## K₄CaSi₂S₆ in No. 5
HSE results
computed bandgap energy: 4.3 eV

## Pb₃SnTe₄ in No. 123, H interstitial defect (Hᵢ)
the study of a defect (r²SCAN+rVV10, against HSE06's band edges) results
formation energy of the defect with the Fermi level at mid-gap, under growth conditions that favour it: 1.76 eV

## Mg₂MnN₂ in No. 72, neutral Mg monovacancy (V_Mg)
r²SCAN+rVV10 results
change in net magnetic moment per vacancy: 2 μ_B

## CuRh₂O₃(OH) in No. 11
r²SCAN+D4 results
formation energy from the elements: -0.9 eV/atom

## Ti₈B₁₆H in No. 156
a learned potential, on a structure that the potential relaxed and DFT didn't results
MLIP-relaxed volume (no DFT relaxation): 8.19 Å^3/atom
MLIP formation energy (MLIP-relaxed structure, no DFT relaxation): -0.946 eV/atom
ΔE_MLIP vs. competing phases (MLIP-relaxed, not DFT-relaxed): 63 meV/atom

## Ba19Se21 in C2/m
r²SCAN+rVV10 results
computed bandgap energy: 1.3 eV

## Mg₃NF₃ in No. 221
GW (G0W0@r²SCAN) results
computed bandgap energy: 7.1 eV

## CdAlSbSe in No. 160
r²SCAN results
volume: 29 Å^3/atom

## CsCo₂₄Ge₂₆ in No. 6
r²SCAN results
formation energy from the elements: 0.0 eV/atom

## Ba2SnS4 in P21/c
an estimate of Ce³⁺'s light (PBEsol ΔSCF and a learned potential's force constants) results
estimated Stokes shift of the Ce³⁺ emission: 0.53 eV
predicted full width at half maximum of each of the two Ce³⁺ emission sub-bands at room temperature: 284 meV

## HgTiO₃ in No. 148
HSE results
formation energy from the elements: -2.0 eV/atom

## cubic pyrochlore Ca₂Ta₂O₇
r²SCAN results
formation energy from the elements: -3.3 eV/atom